Simulation summary

We ran DFT (PBEsol) on Co<sub>8</sub>GeSi<sub>3</sub> [Imm2] (4 GPa) and found that its average DOS within approximately ±0.4 eV of the Fermi level is 1.056 states/eV per atom.
We ran DFT (PBE) on VMoGe4 [P21/m] (-3% uniaxial strain along [100], other dimensions held) and found that its average DOS within approximately ±0.4 eV of the Fermi level is 0.449 states/eV per atom, its strain energy is 11.55 meV/atom and its σ (uniaxial, tension positive) is -7.969 GPa.
We ran vdW-DF-C09 on Nb<sub>3</sub>MoS<sub>8</sub> [Pmm2] (-1% uniaxial strain parallel to [001]) (remark: doubtful) and found that its average DOS within approximately ±0.4 eV of the Fermi level is 0.580 states/eV per atom.
When AuAg [Imma] is calculated with r2SCAN meta-GGA, the average DOS within approximately ±0.4 eV of the Fermi level is 0.290 states/eV per atom.
We ran DFT (PBEsol) on CoAg [P-6m2] (nonmagnetic calculation) (remark: doubtful) and found that its average DOS within approximately ±0.4 eV of the Fermi level is 1.986 states/eV per atom.
We ran LAK on HfTi<sub>3</sub>Si<sub>4</sub> [Pmn2<sub>1</sub>] (Pmn21-ordered, unlike-pair fraction 40%) and found that its average DOS within approximately ±0.4 eV of the Fermi level is 0.337 states/eV per atom.
When HfZr<sub>2</sub>N<sub>3</sub> [P2<sub>1</sub>/m] (+1.5% uniaxial strain parallel to [100]) is calculated with DFT (PBE), the average DOS within approximately ±0.4 eV of the Fermi level is 0.314 states/eV per atom, the strain energy is 2.898 meV/atom and the σ (uniaxial, tension positive) is 5.156 GPa.
We ran RPBE on L10 NiPt [P4/mmm] (AFM stacking of FM (100) layers) (remark: doubtful: the cell isn't fully relaxed) and found that its average DOS within approximately ±0.4 eV of the Fermi level is 1.805 states/eV per atom, its largest local magnetic moment (spin contribution) is 0.476 μ_B and its total energy relative to the FM-initialised calculation is 58.87 meV per Ni atom. Experimentally, Ni0.5Pt0.5 (alloy, Fm-3m) has an ordered moment of 0.28 μB (for Ni, magnetic diffuse neutron scattering).
When pyrite-type PtSb<sub>2</sub> [Pa-3] is calculated with r²SCAN+rVV10, the average DOS within approximately ±0.4 eV of the Fermi level is 0.138 states/eV per atom.
We ran DFT (PBEsol) on W5MoN6 [P3m1] (+1.12% shear strain between [0001] and [1-100]) and found that its average DOS within approximately ±0.4 eV of the Fermi level is 0.661 states/eV per atom, its strain energy is 0.253 meV/atom and its shear stress τ is 0.635 GPa.
We ran DFT (PBEsol) on MgCdC<sub>12</sub> [P6/mmm] (remark: doubtful) and found that its average DOS within approximately ±0.4 eV of the Fermi level is 0.141 states/eV per atom.
We ran r2SCAN meta-GGA on MoSi<sub>2</sub>C<sub>3</sub> [P6<sub>3</sub>mc] and found that its average DOS within approximately ±0.4 eV of the Fermi level is 0.281 states/eV per atom.